Sr2Zn4Ga3Ge (C222), substitutional aluminum on the gallium site (Al_Ga) (4-fold site), 1 of 9 replaced by r2SCAN => N(E) within ~0.4 eV of EF 0.332 states/eV per atom
D03 Fe3Ga (Fm-3m), Hg substituting for Ga, 1 in 8 by PBEsol => N(E) within ~0.4 eV of EF 0.950 states/eV per atom, spin polarization around the Fermi energy -35.69 %, M_tot per cell 49.18 μB, highest spin moment of any atom 2.465 μB
Zr5C4N (C2/m), substitutional germanium on the carbon site (Ge_C) (site 2 of 2), 1 of 12 replaced by PBEsol => N(E) within ~0.4 eV of EF 0.220 states/eV per atom
Hf3Ta3NbC7 (P1), substitutional chlorine on the carbon site (Cl_C) (site 4 of 7), 1 of 14 replaced by r2SCAN => lattice parameter a 3.246 Å, cell parameter along the b axis 5.626 Å, c 9.703 Å, average bond length at the dopant site (6 nearest neighbors) 2.536 Å, change in cell volume per atom 3.610 %
TaSn2 (I4/mcm) by PBEsol => cell volume per atom 21.8 Å^3/atom [expt.: TaSn2 (Fddd): volume 22.04 Å³/atom (diffraction)]
PtPd2Cu (Cmcm) by HSE06 => theoretical energy gap 0.00 eV
CrI3 (R-3), sheet, 1 layer by MVS => magnetic moment per atom 0.75 Bohr magnetons per atom
Sr2MoAlO6 (Fm-3m) by r2SCAN+rVV10 => N(E) within ~0.4 eV of EF 0.281 states/eV per atom, spin polarization around the Fermi energy 95.31 %, highest spin moment of any atom 0.875 μB
K2TeBr6 (potassium hexabromotellurate(IV)) (P21/c), substitutional chlorine on the bromine site (Cl_Br) (site 1 of 3), doped with 4.17% chlorine by HSE06 => lattice parameter a 7.612 Å, cell parameter along the b axis 8.088 Å, c 13.02 Å, mean distance between the dopant and the closest atom 2.555 Å, change in cell volume per atom -0.411 %
ScZr2ZnN (P4/mmm), neutral O interstitial, 30-atom cell by LDA => N(E) within ~0.4 eV of EF 0.547 states/eV per atom
ordered CaPd2Sn0.5Si1.5 (P-4m2), substitutional aluminum on the silicon site (Al_Si) (5-fold site), 1 of 12 replaced by HSE06 (remark: doubtful: it includes the strain energy of another functional's geometry) => ΔE_sub 0.03 eV
Rh2Pd3(10-11) (R-3m), 9.4 Å thin film by PBEsol => electron work function 5.01 eV
MoIr2 (Pnma), Pt substituting for Ir (site 2 of 2), 1 in 16 by vdW-DF2 (remark: doubtful: it includes the strain energy of another functional's geometry) => ΔE_sub 0.26 eV
MoRu6(100) (C2/m), 8.4 Å thin film by r2SCAN+SOC => N(E) within ~0.2 eV of EF 1.056 states/eV per atom
Mn2GeBr6 (C2/m), free-standing 2D crystal, 1-layer by HISS => E_vac − E_CBM 3.04 eV
rock-salt thulium monoarsenide(110), 6.1 Å thin film by LDA (remark: doubtful) => N(E) within ~0.2 eV of EF 8.109 states/eV per atom
Zr2Sn3Se10 (C2/m) by rVV10 (remark: doubtful: the gap is so narrow that the bands may be inverted) => hole effective mass (harmonic mean over directions) 0.235 m₀
YPdAuIn (F-43m), neutral Au-on-Pd antisite, 32-atom cell by r2SCAN => N(E) within ~0.4 eV of EF 0.462 states/eV per atom
GeSbSe (C2/m) by MACE-MPA-0+D3(BJ) (machine-learned potential) => enthalpy of formation -0.08 eV/atom
Hf2Mn3Ge4 (Fmmm) by PBEsol => cell volume per atom 14.8 Å^3/atom
Pt3SeS3Te2 (P3m1), neutral native sulfur interstitial (S_i), 36-atom supercell, elemental reference states by PET-MAD-S 1.6 (machine-learned potential) (remark: doubtful: it includes the strain energy of another functional's geometry) => formation energy E_f 1.94 eV
Nb3Ag2(110) (I4/mmm), 7.1 Å thin film by HISS (remark: doubtful: it includes the strain energy of another functional's geometry) => γ_surf 1.88 J m-2
Nb4VRu (P4/mmm), substitutional copper on the ruthenium site (Cu_Ru), 1 of 4 replaced by r2SCAN => N(E) within ~0.4 eV of EF 0.991 states/eV per atom
TiHf2NbO8 (P1), neutral oxygen vacancy (V_O) (site 3 of 4), 36-atom supercell, elemental reference states by HSE06 (remark: doubtful: it includes the strain energy of another functional's geometry) => formation energy E_f 5.93 eV